First-principles data

According to PBEsol, Al4PAs3 (Amm2) (remark: doubtful) has a total (electronic + ionic) dielectric constant of 11.3.
According to r2SCAN, SrCu2Se4 (I4_1/a) (+3.6% biaxial strain in the (001) plane) has an E_strained − E_unstrained of 8.828 meV per atom and a ⟨σ_∥⟩ (tension positive) of 1.557 GPa.
According to rev-vdW-DF2, tin diselenide (R-3m) has a V/N of 27.0 Å^3/atom. In experiments on SnSe2 (P-3m1), the volume is 25.74 Å³/atom (diffraction).
According to HSE06, germanium carbide (P3m1) (at 4 GPa) has a V/N of 11.6 Å^3/atom.
According to LAK, SrAuCuGe2 (I-4m2) (remark: doubtful: it includes the strain energy of another functional's geometry) has a formation energy per atom of -0.37 eV/atom.
According to PET-MAD-S 1.6 (machine-learned potential), TaCu (R-3m) has a θ_D from elastic constants of 222.2 K.
At the r2SCAN level, isoferroplatinum (FePt3) (-1.6% biaxial strain in the (001) plane) (remark: not the ground state) shows a density of states N(E) averaged over approximately E_F ± 0.2 eV of 0.579 states/eV per atom, an average Fermi velocity of 4.908 10⁵ m/s, a spin polarization around the Fermi energy of -15.74 % and a highest spin magnetic moment among all atomic sites of 3.631 μB. In the lab, unstrained FePt3 (Pm-3m) shows an ordered moment of 3.3 μB (for Fe, neutron diffraction).
At the HSE06 level, La6InSe8 (Fm-3m) (remark: without LO-TO splitting) shows a highest phonon wavenumber at q = 0 (without LO–TO splitting) of 181 cm^-1.
According to r2SCAN+D3(BJ), Sc2SSe2 (R3m) has a single-crystal elastic constant C13 of 13.69 GPa, a single-crystal elastic constant C33 of 47.24 GPa, a single-crystal elastic constant C44 of 12.25 GPa and a Poisson's ratio ν_H in the Hill approximation of 0.246.
According to PBEsol, TiAu2 (P6/mmm) has a density ρ of 14.58 g/cm^3, a mean nearest-neighbor separation of 2.685 angstrom, a lattice constant a of 4.611 angstrom, a c-axis length of 2.732 angstrom and an average distance from the Ti site to its 14 nearest neighbors of 2.955 angstrom.
At the PBEsol level, NbMo2Si3C6 (P3m1) shows a density of states N(E) averaged over approximately E_F ± 0.4 eV of 0.356 states/eV per atom.
According to r2SCAN, orthorhombic bismuth selenide (+1.5% uniaxial strain along [010]) has a m_e* of 0.34 m_e. In the lab, unstrained Bi2Se3 (R-3m) shows an electron mass of 0.155 m_e.
At the PBEsol level, Hf3MoSe6 (R-3) shows a magnetization M of 0.04 μB/atom.
According to r2SCAN, MnP-type vanadium monosulfide (-1.6% uniaxial strain along [100]) has a V/N of 13.5 Å^3/atom. When unstrained VS (Pnma) is measured, the volume is 14.11 Å³/atom (diffraction).
According to PET-OMat-S (machine-learned potential), Sn7Ge4C (P3m1) (remark: without LO-TO splitting) has a highest phonon wavenumber at q = 0 (without LO–TO splitting) of 495 cm^-1.
According to LDA (VWN), NiCu4 (P4_2/m) (at 8 GPa) has a calculated electronic band gap of 0.00 eV. Experimentally, Cu0.8Ni0.2 (alloy) at ambient pressure has a band gap of 0 eV (metallic, no gap).